AsNbO4 (P-1) by DFT-PBEsol → softest optical mode frequency at q = 0 (negative if unstable) 68.52 cm⁻¹, average ε_∞ 5.500, directionally averaged long-wavelength refractive index 2.345
Al3AsSb2 (P3m1), -1.5% biaxial strain in the (11-20) plane by PET-MAD-S 1.6+D3(BJ) (machine-learned potential) → softest optical mode frequency at q = 0 (negative if unstable) 43.40 cm⁻¹
ordered ZnS0.5Se0.5 (P-4m2) by DFT-PBE → softest optical mode frequency at q = 0 (negative if unstable) 78.44 cm⁻¹
SnHfO4 (Cmmm), on the lattice of SnGeO4 by DFT (LDA) → softest optical mode frequency at q = 0 (negative if unstable) -169.2 cm⁻¹
ZrBeSi (P63/mmc), +1.5% biaxial strain in the (10-10) plane, other dimensions held by DFT-PBEsol → softest optical mode frequency at q = 0 (negative if unstable) 173.9 cm⁻¹
NbTi3Si4 (Pmmm) by PET-MAD-S 1.6 (machine-learned potential) → softest optical mode frequency at q = 0 (negative if unstable) -55.44 cm⁻¹
CuAu-I ordered In0.5Ga0.5As (P-4m2), +0.8% biaxial strain in the (001) plane by CHGNet 0.3.0 (machine-learned potential) → softest optical mode frequency at q = 0 (negative if unstable) 51.56 cm⁻¹
CoFeTiO5 (Cm) by PET-OMat-S (machine-learned potential) → softest optical mode frequency at q = 0 (negative if unstable) 126.9 cm⁻¹
Hf3S4Se2 (P3m1) by PET-MAD-S 1.6+D3(BJ) (machine-learned potential) → softest optical mode frequency at q = 0 (negative if unstable) 12.39 cm⁻¹
Li2NbVO6 (R3) by SevenNet-l3i5 (machine-learned potential) → softest optical mode frequency at q = 0 (negative if unstable) 164.4 cm⁻¹
In4Sb3P (P-43m), +1.5% uniaxial strain along [110], other dimensions held by MACE-MPA-0+D3(BJ) (machine-learned potential) → softest optical mode frequency at q = 0 (negative if unstable) 40.79 cm⁻¹
SrZnTaO4 (I4mm) by MACE-MPA-0 (machine-learned potential) → softest optical mode frequency at q = 0 (negative if unstable) -86.84 cm⁻¹
ordered PtGe0.5Si0.5 (Pmc21) by MACE-MPA-0 (machine-learned potential) → softest optical mode frequency at q = 0 (negative if unstable) 16.69 cm⁻¹
alpha-cristobalite SiO2, at 4 GPa by DFT-PBEsol → softest optical mode frequency at q = 0 (negative if unstable) 80.42 cm⁻¹, average ε_∞ 2.553; vs experiment: SiO2 (P43212) at ambient pressure: electronic permittivity 2.211 (in the basal plane)
SrGa2 (P6/mmm), +1.6% uniaxial strain along [1-100], other dimensions held by DFT-PBEsol → softest optical mode frequency at q = 0 (negative if unstable) 70.35 cm⁻¹
NaNO2 (Imm2), +2% uniaxial strain along [010], other dimensions held by DFT-PBE → softest optical mode frequency at q = 0 (negative if unstable) 118.8 cm⁻¹, average ε_∞ 2.186, directionally averaged long-wavelength refractive index 1.478; vs experiment: unstrained NaNO2 (Imm2): refractive index 1.651 (single crystal, greatest principal value, typical value)
SC16 GaAs (Pa-3), at 1 GPa by revPBE (remark: doubtful) → softest optical mode frequency at q = 0 (negative if unstable) 59.38 cm⁻¹
Hf3MoN2 (Cc) by PET-OMat-S (machine-learned potential) → softest optical mode frequency at q = 0 (negative if unstable) 97.09 cm⁻¹
ScInO3 (R-3), +1% biaxial strain in the (0001) plane by DFT-PBEsol → softest optical mode frequency at q = 0 (negative if unstable) 126.0 cm⁻¹, average ε_∞ 4.461, directionally averaged long-wavelength refractive index 2.112, extraordinary minus ordinary refractive index -0.174
BP (P-6m2), +1% biaxial strain in the (0001) plane by GFN1-xTB (tight binding) → softest optical mode frequency at q = 0 (negative if unstable) -249.6 cm⁻¹
GeSi11 (C222) by PET-OMat-S (machine-learned potential) → softest optical mode frequency at q = 0 (negative if unstable) 39.07 cm⁻¹
2H-WSe2 by PBE+D3(BJ) → softest optical mode frequency at q = 0 (negative if unstable) 26.56 cm⁻¹
arsenolite (As2O3) (Fd-3m) by r²SCAN+D3(BJ) → softest optical mode frequency at q = 0 (negative if unstable) 83.03 cm⁻¹
Rb3TaO8 (I-42m), on the lattice of Cs3TaO8 by DFT-PBEsol → softest optical mode frequency at q = 0 (negative if unstable) 15.10 cm⁻¹, average ε_∞ 2.597, directionally averaged long-wavelength refractive index 1.611, extraordinary minus ordinary refractive index -0.004
ordered AlP0.25As0.75 (Pmm2) by GFN1-xTB (tight binding) → softest optical mode frequency at q = 0 (negative if unstable) 58.07 cm⁻¹
Cr3TaCN3 (P3m1), +1.6% uniaxial strain along [0001] by PET-MAD-S 1.6 (machine-learned potential) → softest optical mode frequency at q = 0 (negative if unstable) 135.2 cm⁻¹
ordered Mg0.5Zn0.5O (R-3m) by DFT-PBEsol → softest optical mode frequency at q = 0 (negative if unstable) 165.1 cm⁻¹, average ε_∞ 4.030
Mg4PBr5 (P-62m), on the lattice of Mg4PCl5 by PET-OMAD-S (machine-learned potential) → softest optical mode frequency at q = 0 (negative if unstable) 29.01 cm⁻¹
TaS2, two-dimensional crystal, +2% biaxial strain in its plane by CHGNet 0.3.0 (machine-learned potential) → softest optical mode frequency at q = 0 (negative if unstable) 153.6 cm⁻¹
ordered Hg0.5Zn0.5S (P3m1), -1% biaxial strain in the (10-10) plane by PET-OMAD-S+D3(BJ) (machine-learned potential) → softest optical mode frequency at q = 0 (negative if unstable) 33.45 cm⁻¹
TiN, -0.75% biaxial strain in the (001) plane by DFT-PBEsol → softest optical mode frequency at q = 0 (negative if unstable) 526.4 cm⁻¹
Li2PdIn (F-43m) by r²SCAN+rVV10 (remark: doubtful) → softest optical mode frequency at q = 0 (negative if unstable) 142.1 cm⁻¹